Crystal  Space group  Case  Theory  Remark  Result  lab value
Ag₃ZnPt₄La₂  C222  -  r2SCAN  -  calculated bandgap energy 0.0 eV  -
PbCdSSe  P63mc  -  r2SCAN  without LO-TO splitting  maximum zone-center phonon frequency (no LO-TO splitting) 281 cm^-1  -
LiFeTi2O6  R3  -  HSE06  not the ground state; without LO-TO splitting  maximum zone-center phonon frequency (no LO-TO splitting) 759 cm^-1  -
Zn₂LaSrSb₂  P3̄m1  -  PBEsol  -  D(E) averaged from about 0.2 eV below to about 0.2 eV above EF 0.533 states/eV per atom; GH 35.88 GPa; aggregate Young's modulus Y (VRH) 87.69 GPa; elastic stiffness coefficient c11 116.2 GPa; elastic stiffness coefficient c12 28.34 GPa; elastic stiffness coefficient c13 32.80 GPa  -
Mo₅Ti  Cmmm  -  r2SCAN  without LO-TO splitting  maximum zone-center phonon frequency (no LO-TO splitting) 287 cm^-1  -
MgRh2In  Fm-3m  on the lattice of MgNi2In  HSE06  -  calculated bandgap energy 0.0 eV  -
NaBiSSe  R3m  -  HSE06  -  calculated smallest valence-to-conduction band gap at the same k-point 2.077 eV  -
ZnP₂ (zinc diphosphide)  P6₃/mmc  -  MACE-MPA-0 (machine-learned potential)  -  B0 50 GPa  ZnP2 (P43212): bulk modulus 63.6 GPa (by ultrasound, on a single crystal)
CoMo₂B₂  Immm  -  optPBE-vdW  -  D(E) averaged from about 0.2 eV below to about 0.2 eV above EF 0.543 states/eV per atom  -
Al₂GaInSbAs₃  Cm  -  HSE06  -  mean nearest-neighbour (NN) distance of antimony for a coordination number of 4 2.648 Å; mean nearest-neighbour (NN) distance of arsenic for a coordination number of 4 2.531 Å  -
VFe4AlSi2  R-3m  -2.25% biaxial strain in the (10-10) plane  SevenNet-l3i5 (machine-learned potential)  -  elastic strain energy 12.64 meV atom⁻¹; half-trace of the in-plane stress tensor (compression negative) -8.255 GPa  -
HfIn₂N₂  R3̄m  -  rVV10  doubtful: the gap is so narrow that the bands may be inverted  hole eff. mass (directional harmonic avg.) 0.186 m_0  -
Ga₆NP₄As  P3m1  -  PET-OMAD-S (machine-learned potential)  -  elastic stiffness coefficient c44 38.77 GPa; VRH Poisson's ratio 0.283; Vickers hardness HV from an empirical formula 6.346 GPa; longitudinal wave velocity of the polycrystalline aggregate 5.491 km s⁻¹; polycrystalline transverse sound velocity 3.023 km s⁻¹; Debye characteristic temperature from elastic data 376.0 K  -
Pb₄SnSe₄Te  R3m  -  HSE06  doubtful: it includes the strain energy of another functional's geometry  heat of formation -0.5 eV/atom  -
Li₃FrS₂  P3̄m1  -  r2SCAN  -  a 5.953 Å; lattice constant c 6.575 Å; crystallographic density Dx 2.534 g/cm^3; mean nearest-neighbor separation 2.509 Å; minimum first-shell distance around S 2.228 Å; longest S bond length in the first coordination shell 2.228 Å  -
AgSrAsO₄  Cmcm  constrained to the CaAgAsO₄ lattice  HSE06  -  calculated bandgap energy 3.1 eV  -
MoCrLa₂O₈  C2  +1% uniaxial deformation along [001]  AM05  -  magnetic moment per atom 0.2 μB/atom  -
Hf₃TaC₄  Pm3̄m  -  MACE-MPA-0 (machine-learned potential)  -  heat of formation -1.0 eV/atom  -
cubic boron monophosphide  -  -1.2% (111) biaxial strain  PET-MAD-S 1.6 (machine-learned potential)  -  mean atomic volume 11 Å³/atom  unstrained BP (F-43m): volume 11.77 Å³/atom (diffraction)
SnNaH  P2₁/m  -  r2SCAN  -  heat of formation -0.2 eV/atom  -
ZrLi₂KCsS₄  P2  -  PBEsol  doubtful  effective mass of electrons 1.42 m_0  -
PbZrO₃ (lead(II) zirconate)  Imma  -  MACE-MPA-0 (machine-learned potential)  -  mean atomic volume 15 Å³/atom  PbZrO3 (Pbam): volume 14.25 Å³/atom (300 K, diffraction)
chalcopyrite zinc tin diphosphide  I4̄2d  under an applied pressure of 3 GPa  LDA  -  mean atomic volume 21 Å³/atom  -
VCu  Pm-3m  -  OFR2  -  calculated bandgap energy 0.0 eV  -